First-principles data

According to rMS-RPBEl, rhombohedral La₂AsTe (space group R3̄m, No. 166) has a density of states within about 0.4 eV of the Fermi level of 0.413 states/eV per atom.
According to MACE-MPA-0 (machine-learned potential), CsCl-type NpAs has a volume of 21.4 Å³/atom. Experimentally, NpAs (Fm-3m) has a volume of 24.67 Å³/atom (diffraction).
At the HSE level, Ag substituting for Pd in Pd2Sn4Sb (space group R-3m) (1 in 8) shows a substitution energy of 1.54 eV.
At the r2SCAN+SOC level, the (010) surface of monoclinic Pd₅Au (space group C2/m, No. 12) (t_film = 16.6 Å) shows a work function of 4.75 eV.
According to r2SCAN+rVV10, the Cl_Se defect (site 2 of 4) in trigonal TaWSe₂Te₂ (space group P3m1, No. 156) (on 1 of 12 sublattice sites) has a lattice constant a of 3.482 Å, a lattice constant c of 27.23 Å, a mean distance from the doped site to its 3 nearest neighbours of 2.574 Å and a change in volume per atom of -0.457 %.
At the SevenNet-l3i5+D3(BJ) (machine-learned potential) level, monoclinic SnPtO₄ (space group C2/m, No. 12) (remark: without LO-TO splitting) shows a highest zone-center phonon of 560 cm-1.
According to WC, orthorhombic Au₂Al (space group Fmmm, No. 69) has a density of states within about 0.4 eV of the Fermi level of 0.231 states/eV per atom.
At the r2SCAN+rVV10 level, Fe substituting for Si in akimotoite (MgSiO3) (space group R-3) (1 in 14) shows a substitution energy of 5.26 eV.